## diamond cubic Si (Fd-3m), (001) surface, 9.6 Å film, hydrogen-capped
optB86b-vdW results
theoretical smallest direct gap: 1.344 eV
lab value: bulk Si (diamond, Fd-3m): smallest direct gap = 3.4 eV (approximate)

## cotunnite (lead chloride), (1 0 0) surface plane, d_slab = 7.5 Å
optB86b-vdW results
theoretical smallest direct gap: 2.774 eV
lab value: PbCl2 (Pnma): band gap = 4.86 eV (probably a direct gap, at an unstated temperature, from optical spectra, on microcrystals embedded in NaCl)

## bismuth telluride (No. 166), 2D slab, 3-layer
LDA (VWN) results
theoretical smallest direct gap: 0.416 eV
lab value: bulk Bi2Te3 (R-3m): smallest direct gap = 0.18 eV

## orthorhombic zinc germanium nitride(0 1 0) (No. 33), d_slab = 9.6 Å
HSE06@PBE results
theoretical smallest direct gap: 3.029 eV
lab value: bulk ZnGeN2 (Pna21): band gap = 3.2 eV

## AsGeSe (No. 52), 2D slab, 3-layer
hybrid DFT (HSE06) results
theoretical smallest direct gap: 2.428 eV

## cubic double perovskite Ba2CaMoO6(1 1 0), d_slab = 6.0 Å
vdW-DF results
theoretical smallest direct gap: 2.611 eV

## chalcopyrite CuGaS2 (I-42d), (110) surface, 5.6 Å film
PBEsol+D3 results
theoretical smallest direct gap: 1.400 eV
lab value: bulk CuGaS2 (chalcopyrite, I-42d): band gap = 2.38 eV (298 K)

## monoclinic ClKO3
DFT-PBEsol results
theoretical smallest direct gap: 5.386 eV
lab value: band gap = 8.0 eV (reflection and photoemission yield spectra)

## antifluorite potassium oxide(1 1 0), d_slab = 11.2 Å
hybrid DFT (HSE06) results
theoretical smallest direct gap: 2.066 eV

## lead(II) oxide (No. 31)
HSE06@PBE results
theoretical smallest direct gap: 2.675 eV
lab value: PbO (P4/nmm): smallest direct gap = 2.84 eV (300 K, optical absorption)

## wurtzite aluminum arsenide(11-20), d_slab = 6.0 Å
hybrid DFT (HSE06) results
theoretical smallest direct gap: 2.020 eV
lab value: bulk AlAs (zincblende, F-43m): smallest direct gap = 3.02 eV (300 K, earlier measurement quoted from literature)

## ordered In0.5Ga0.25Al0.25P (No. 156)
HSE06@PBE results
theoretical smallest direct gap: 1.387 eV

## ordered Mg0.5Cd0.25Zn0.25O(11-20) (No. 166), d_slab = 7.7 Å
PBE+D3(BJ) results
theoretical smallest direct gap: 0.464 eV

## ordered CuIn0.5Al0.5O2(11-20) (No. 166), d_slab = 4.6 Å
DFT-PBEsol results
theoretical smallest direct gap: 0.421 eV

## TiSiC2 (R3m), (11-20) surface, 6.3 Å film
hybrid DFT (HSE06) results
theoretical smallest direct gap: 1.758 eV

## rutile-type zirconia(0 0 1) (No. 136), d_slab = 9.7 Å
DFT-PBE results
theoretical smallest direct gap: 3.789 eV
lab value: bulk ZrO2 (monoclinic, P21/c): smallest direct gap = 5.3 eV (electron energy loss spectroscopy)